Simulation summary

[r²SCAN] magnesium gallium oxide Mg5Ga6O14 in #2, temperature: 300: lattice thermal conductivity along c at 300 K by the Boltzmann equation in r2SCAN = 12.13 W/(m K)
[HSE06 with spin-orbit coupling] AgCdCuSiTe4 in #82: excess of the least direct gap over the band gap by HSE06 with spin-orbit coupling = 0.00 eV, narrowing of HSE06's band gap by spin-orbit coupling = 0.23 eV
[G0W0 from r²SCAN (with r²SCAN's spin-orbit coupling added)] GeO2 in #141: calculated least direct gap by G0W0 with spin-orbit coupling = 5.90 eV, calculated excess of the least direct gap over the band gap by G0W0 with spin-orbit coupling = 0.71 eV
[r²SCAN] BaPb intermetallic in #63: formation energy = -0.8 eV per atom; vs measured: formation enthalpy -150 kJ/mol
[r²SCAN] La2Pd4Al5 intermetallic in #69: density = 6.50 g/cm³, energy above competing phases = 32 meV/atom, cohesive energy = 4.69 eV/atom, states at Fermi level = 0.37 per eV per atom
[a learned potential, quasi-harmonic to first order, on a structure that the potential relaxed and DFT didn't] yttrium zirconium tungsten nitride Y2Zr3W3N12 in #142: mean linear thermal expansion at 300 K by a learned potential = 7.1 10⁻⁶/K, mean linear thermal expansion from 300 to 1000 K by a learned potential = 8.1 10⁻⁶/K, mean Grüneisen parameter at 300 K by a learned potential = 1.68, thermal pressure coefficient at 300 K by a learned potential = 3.96 MPa/K, thermal expansion along a at 300 K by a learned potential = 7.7 10⁻⁶/K, thermal expansion along b at 300 K by a learned potential = 7.7 10⁻⁶/K
[HSE06] GaAl3O6 in P-1: calculated least direct gap = 5.94 eV; vs measured: GaAl3O6 (alloy, R-3c): band gap 7.88 eV (film, XPS energy-loss onset)
[r²SCAN] CGaGeN in #160, (11-20) surface plane: surface energy = 2.4 J/m²
[HSE06+D3] Br4Ca3CdTe2 in #160: magnetic moment = 0.0 μB per atom
[HSE06] AlSbTeZn in #31: calculated least direct gap = 2.22 eV
[r²SCAN+rVV10] C2Hf3Te in #194: formation energy = -1.0 eV per atom
[r²SCAN+rVV10] AsIn4P3 in #186: bulk modulus = 68 GPa
[r²SCAN] Bi2CCa6 in #164: magnetic moment = 0.0 μB per atom
[r²SCAN] yttrium titanium ruthenium oxide YTiRuO6 in #14: magnetic moment = 0.0 μB per atom
[Boltzmann equation in PET-OMat, on a structure that the potential relaxed and DFT didn't] barium nickel oxide Ba3Ni2O6 in #167, temperature: 300 (remark: without scattering by spins): mean lattice thermal conductivity at 300 K by the Boltzmann equation in a learned potential = 2.25 W/(m K), lattice thermal conductivity in its best direction at 300 K by the Boltzmann equation in a learned potential = 2.26 W/(m K), lattice thermal conductivity in its worst direction at 300 K by the Boltzmann equation in a learned potential = 2.22 W/(m K), ratio of the best direction's lattice thermal conductivity to the worst's at 300 K by the Boltzmann equation in a learned potential = 1.02, mean lattice thermal conductivity with one isotope of each element at 300 K by the Boltzmann equation in a learned potential = 2.25 W/(m K), lattice thermal conductivity along a at 300 K by the Boltzmann equation in a learned potential = 2.26 W/(m K)
[r²SCAN] ScHfCN in P4/mmm: volume = 12 Å³ per atom
[GGA-PBEsol] scandium oxide Sc2O in #227: density = 3.88 g/cm³, energy above competing phases = 51 meV/atom, states at Fermi level = 0.61 per eV per atom
[Boltzmann equation in r²SCAN] indium aluminum oxide In3Al5O12 in #230, temperature: 300: mean lattice thermal conductivity at 300 K by the Boltzmann equation in r2SCAN = 3.38 W/(m K), lattice thermal conductivity in its worst direction at 300 K by the Boltzmann equation in r2SCAN = 3.38 W/(m K), ratio of the best direction's lattice thermal conductivity to the worst's at 300 K by the Boltzmann equation in r2SCAN = 1.00, mean width of the phonons, as a share of their frequency, in r2SCAN at 300 K = 3.1 %, share of the lattice thermal conductivity that is tunnelling between modes in r2SCAN at 300 K = 42 %
[r²SCAN+rVV10] chalcopyrite-type P2SiZn: shear modulus = 60 GPa, Young's modulus = 149 GPa
[r²SCAN] beryllium gallium oxide BeGa2O4 in #82, (110) surface plane (remark: may be polar): surface energy = 1.9 J/m²
[r²SCAN] scandium tin oxide Sc2SnO4 in #62: formation energy = -3.0 eV per atom
[r²SCAN] S4Ta14Te18Zn19 in #115: magnetic moment = 0.0 μB per atom
[a fit to the RPA's screening (on r²SCAN's bands)] Br2NbO2Tl in #38: inverse range of the screening = 1.22 Å⁻¹
[HSE06] lead lanthanum sulfide PbLa2S4 in #122: calculated least direct gap = 3.08 eV, calculated band gap with spin-orbit coupling = 2.55 eV